{"formula": "Na2S", "sg": "No. 194", "case": "at 8 gigapascals", "xc": "WC", "calculated smallest direct gap [eV]": 2.226}
{"formula": "HfGeSi2O8", "sg": "No. 6", "case": "(010) biaxial strain, ε = +3%", "xc": "PBE0@PBE", "calculated smallest direct gap [eV]": 4.402}
{"formula": "LiBe2BO3F2", "sg": "No. 155", "xc": "GW (G0W0@PBE)", "calculated smallest direct gap [eV]": 9.291}
{"formula": "InN", "sg": "F-43m", "xc": "HSEsol", "calculated smallest direct gap [eV]": 0.477, "observed": "band gap = 0.61 eV (zincblende, direct)"}
{"formula": "HfSi2O6", "sg": "C222", "xc": "DFT-r2SCAN", "calculated smallest direct gap [eV]": 5.699}
{"formula": "CaCuP", "sg": "P63/mmc", "case": "+1% biaxial strain in the (0001) plane", "xc": "DFT-r2SCAN", "remark": "doubtful: the gap is so narrow that the bands may be crossed or inverted", "calculated smallest direct gap [eV]": 1.119}
{"formula": "InGa2N3", "sg": "No. 186", "case": "-1.5% biaxial strain in (0001), no Poisson relaxation", "xc": "HSE06@PBE", "calculated smallest direct gap [eV]": 1.571}
{"formula": "Zn3S2Te", "sg": "No. 119", "xc": "PW91", "calculated smallest direct gap [eV]": 1.026}
{"formula": "ordered Mg0.75Zn0.25O", "sg": "No. 160", "case": "(0001) biaxial strain, ε = +1%", "xc": "AM05", "calculated smallest direct gap [eV]": 2.381}
{"formula": "anatase TiO2", "sg": "No. 141", "case": "initial space group C2/c", "xc": "DFT-HSE06", "calculated smallest direct gap [eV]": 3.993, "observed": "smallest direct gap = 3.5 eV (anatase)"}
{"formula": "SnSi5C6", "sg": "No. 146", "case": "(0001) biaxial strain, ε = -1.6%", "xc": "HSE06@PBE", "calculated smallest direct gap [eV]": 3.330}
{"formula": "ordered ZnS0.8Te0.2", "sg": "No. 160", "xc": "DFT-HSE06", "calculated smallest direct gap [eV]": 1.159}
{"formula": "cubic BaTiO3", "xc": "GW (G0W0@PBE)", "calculated smallest direct gap [eV]": 3.184, "observed": "band gap = 3.41 eV (thermal gap from high-temperature equilibrium conductivity (above 600 C), conductivity minimum vs PO2)"}
{"formula": "β-SiC", "case": "(111) biaxial strain, ε = -1%", "xc": "DFT-HSE06", "calculated smallest direct gap [eV]": 5.774, "observed": "unstrained SiC (3C, F-43m): smallest direct gap = 6.0 eV (298 K)"}
{"formula": "ordered Hf0.5Ti0.5O2", "sg": "No. 119", "case": "shear strain of +1.5% between the [110] and [001] directions", "xc": "GW (G0W0@PBE)", "remark": "doubtful: the cells may differ in a second way, such as a distortion that only some of them made, so their differences needn't come from the stated change", "calculated smallest direct gap [eV]": 4.595}
{"formula": "MoSeTe", "sg": "No. 186", "case": "(0001) biaxial strain, ε = +1.5%", "xc": "GW (G0W0@PBE)", "calculated smallest direct gap [eV]": 1.444}
{"formula": "ordered Mg0.125Zn0.875O", "sg": "No. 6", "case": "[010] axis strained uniaxially by +0.8%", "xc": "HSE06+D4", "calculated smallest direct gap [eV]": 2.655}
{"formula": "w-BN", "sg": "No. 186", "xc": "DFT-HSE06", "calculated smallest direct gap [eV]": 9.966, "observed": "BN (hexagonal (layered), P63/mmc): smallest direct gap = 6.42 eV (film, 300 K, photocurrent excitation spectroscopy)"}
{"formula": "B1 BaS", "xc": "GW (G0W0@LDA)", "calculated smallest direct gap [eV]": 3.775, "observed": "smallest direct gap = 3.94 eV (NaCl type, single crystal, 2 K, direct gap at X point)"}
{"formula": "GaSc3O6", "sg": "No. 146", "case": "+1% biaxial strain in (0001), no Poisson relaxation", "xc": "optB88-vdW", "calculated smallest direct gap [eV]": 4.243}
{"formula": "Rb2Se", "sg": "No. 194", "case": "at 0.5 gigapascals", "xc": "DFT-PBEsol", "calculated smallest direct gap [eV]": 1.484}
{"formula": "TiSiO4", "sg": "No. 65", "xc": "HSE03", "calculated smallest direct gap [eV]": 2.404}
{"formula": "ordered Na0.25K0.75H", "sg": "No. 47", "xc": "DFT (LDA)", "calculated smallest direct gap [eV]": 2.615}
{"formula": "γ-MgH2", "case": "(001) biaxial strain, ε = -1%", "xc": "DFT-HSE06", "calculated smallest direct gap [eV]": 4.948}